Within r²SCAN, intermetallic CaCo2Ga3 [Cmcm] (remark: without LO-TO splitting) is found to have a highest phonon wavenumber at q = 0 (without LO–TO splitting) of 300 1/cm.

SrV2P4O14 [P-1] was studied in r2SCAN+U (remark: without LO-TO splitting), where its highest phonon wavenumber at q = 0 (without LO–TO splitting) equals 1250 1/cm.

Within r²SCAN, calcium copper titanium oxide (CaCu3Ti4O12) [Im-3] (remark: without LO-TO splitting) is found to have a highest phonon wavenumber at q = 0 (without LO–TO splitting) of 731 1/cm. As measured, it has a highest zone-centre phonon of 761 cm⁻¹ (powder, Raman scattering at room temperature).

Al7BN8 [Cm] was studied in r²SCAN (remark: without LO-TO splitting), where its highest phonon wavenumber at q = 0 (without LO–TO splitting) equals 823 1/cm.

Within r²SCAN, MgBeSn2P4 [I-4] (remark: without LO-TO splitting) is found to have a highest phonon wavenumber at q = 0 (without LO–TO splitting) of 520 1/cm.

Within r2SCAN+U, Mg30NiVO32 [P4/mmm] (remark: without LO-TO splitting) is found to have a highest phonon wavenumber at q = 0 (without LO–TO splitting) of 635 1/cm.

Within r²SCAN, Sr2Zn(OH)6 [P21/c] (remark: without LO-TO splitting) is found to have a highest phonon wavenumber at q = 0 (without LO–TO splitting) of 3670 1/cm.

barium hexagallate (BaGa12O19) [P63mc] was studied in r²SCAN (remark: without LO-TO splitting), where its highest phonon wavenumber at q = 0 (without LO–TO splitting) equals 753 1/cm.